HSE06 hybrid DFT predicts that the thallium aluminum selenide TlAlSe2 (#140) has a formation energy from the elements of -0.85 eV/atom.
r2SCAN meta-GGA gives the Rh-Sn compound RhSn2 (#64) a formation energy from the elements of -0.40 eV/atom.
r²SCAN+rVV10 predicts that the barium tin oxide Ba3SnO (#74) has a formation energy from the elements of -1.68 eV/atom.
r²SCAN+rVV10 predicts that CuCa2PBr2 (#194) has a formation energy from the elements of -1.63 eV/atom.
r²SCAN+rVV10 predicts that RbIBr2 (Pnma) has a formation energy from the elements of -1.09 eV/atom.
r2SCAN meta-GGA gives Li2SbO4B (#9) a formation energy from the elements of -2.12 eV/atom.
HSE06+D3 predicts that BiOBr (Cmcm) has a formation energy from the elements of -1.15 eV/atom. As measured, BiOBr (P4/nmm) has a formation enthalpy of -297 kJ/mol, or -1.03 eV/atom.
r²SCAN+rVV10 gives RbAsO2 (#57) a formation energy from the elements of -1.68 eV/atom.
r²SCAN+rVV10 predicts that BiTeI (#62) has a formation energy from the elements of -0.37 eV/atom. Experimentally, BiTeI (P3m1) has a formation enthalpy of -82.58 kJ/mol (298 K, EMF data of Aliev and Babanly 2008).
r2SCAN meta-GGA gives LiHgGaF6 (P-31c) a formation energy from the elements of -2.55 eV/atom.
r²SCAN+rVV10 gives the yttrium bismuth telluride YBiTe4 (#129) a formation energy from the elements of -0.75 eV/atom.
r2SCAN meta-GGA gives the Zr-Au-In compound Zr2Au2In (#127) a formation energy from the elements of -0.57 eV/atom.
vdW-DF3-opt2 predicts that the potassium sodium gold telluride KNaAu2Te2 (#72) has a formation energy from the elements of -0.53 eV/atom.
r2SCAN meta-GGA predicts that BaMgS4 (P21/c) has a formation energy from the elements of -1.29 eV/atom.
r2SCAN meta-GGA predicts that Sr2MgTeO6 (R-3) has a formation energy from the elements of -2.55 eV/atom.
r²SCAN+rVV10 gives SbTe2 (#164) a formation energy from the elements of -0.04 eV/atom.
r2SCAN meta-GGA gives the magnesium cadmium nitride Mg3Cd2N (#164) a formation energy from the elements of -0.37 eV/atom.
r2SCAN meta-GGA gives the lanthanum thorium lead antimonide LaThPbSb (#160) a formation energy from the elements of -0.99 eV/atom.
r2SCAN meta-GGA gives MgBCH (Pmn21) a formation energy from the elements of -0.23 eV/atom.
r²SCAN+rVV10 predicts that Cd2PCl2 (#14) has a formation energy from the elements of -0.92 eV/atom.
r2SCAN meta-GGA gives the technetium aluminum germanide Tc2Al2Ge (#164) a formation energy from the elements of -0.14 eV/atom.
r2SCAN meta-GGA predicts that Li2SiF6 (#162) (treated as non-magnetic) has a formation energy from the elements of -3.35 eV/atom. Experiment gives Li2SiF6 (P321) a formation enthalpy of -704.4 kcal/mol, or -3.394 eV/atom (298 K).
r²SCAN+D4 predicts that GeNH (P-43m) has a formation energy from the elements of -0.03 eV/atom.
r2SCAN meta-GGA gives Sc2Ba3As2O5 (#12) a formation energy from the elements of -2.76 eV/atom.